Computed values

Compound  Symmetry  experiment  Functional  Result
half-Heusler TiNiSn  F-43m, cubic  Debye temperature = 417 K (calorimetric, low-temperature specific heat)  r²SCAN+rVV10  longitudinal sound speed 5.79 km s⁻¹; shear-wave speed 3.27 km s⁻¹; Debye temperature TD 421 K
antifluorite Na2Se  -  -  PBEsol  theoretical minimum direct band gap 2.00 eV
Ta2AlC MAX phase  P63/mmc  a = 3.07, c = 13.8 Å (MAX phase)  vdW-DF2  unit-cell parameter a 3.147 Å; c-axis lattice parameter 14.081 Å
Ba3Tb2P4S16  Pbcn  volume = 24.74 Å³/atom (293 K, diffraction)  LAK  mean atomic volume 26.0 Å^3/atom
spinel CdCr2Se4  Fd-3m, cubic  -  B3LYP  second-order elastic constant C33 92.4 GPa; second-order elastic constant C44 38.2 GPa; second-order elastic constant C66 38.2 GPa
inverse spinel CuFe2O4  Imma, orthorhombic  -  r²SCAN+U  theoretical band-gap energy 0.81 eV
YNi2B2C  I4/mmm, tetragonal  C33 = 256.1 GPa (77 K, ultrasonic phase method), C44 = 64.4 GPa (300 K, ultrasound), C66 = 140 GPa (77 K, ultrasonic phase method)  BEEF-vdW  second-order elastic constant C33 256 GPa; second-order elastic constant C44 59.3 GPa; second-order elastic constant C66 124 GPa
Heusler alloy Ru2TiGe  -  -  r²SCAN+rVV10  theoretical minimum direct band gap 0.41 eV
α-Cr2O3  -  electronic permittivity = 6.5 (square of refractive index)  PBE  ε_inf 9.88
ordoñezite (ZnSb2O6)  -  volume = 11.19 Å³/atom (diffraction)  vdW-DF3-opt2  mean atomic volume 11.6 Å^3/atom
CaO  -  longitudinal speed of sound = 8.211 km/s (rock salt, 298 K, Hill average of single-crystal constants, pulse ultrasonics), transverse speed of sound = 4.905 km/s (300 K, isotropic average from elastic moduli), Debye temperature = 654 K (lime, from elastic constants)  vdW-DF3-opt2  longitudinal sound speed 8.08 km s⁻¹; shear-wave speed 4.88 km s⁻¹; Debye temperature TD 672 K
NdAlGe  I41md, tetragonal  -  optB86b-vdW  longitudinal sound speed 5.04 km s⁻¹; shear-wave speed 3.02 km s⁻¹; Debye temperature TD 353 K
LuNiSi3  Cmmm, orthorhombic  -  r²SCAN+D4  mean atomic volume 15.5 Å^3/atom
Cs2SnP2Se6  P21/c, monoclinic  band gap = 2.06 eV (monoclinic)  PBE0  theoretical band-gap energy 3.52 eV
Tm2S3  Ia-3  a = 12.489 Å (diffraction)  vdW-DF3-opt2  unit-cell parameter a 12.436 Å
Cs2AgBiBr6  Fm-3m, cubic  -  LAK  ΔEf -1.31 eV atom⁻¹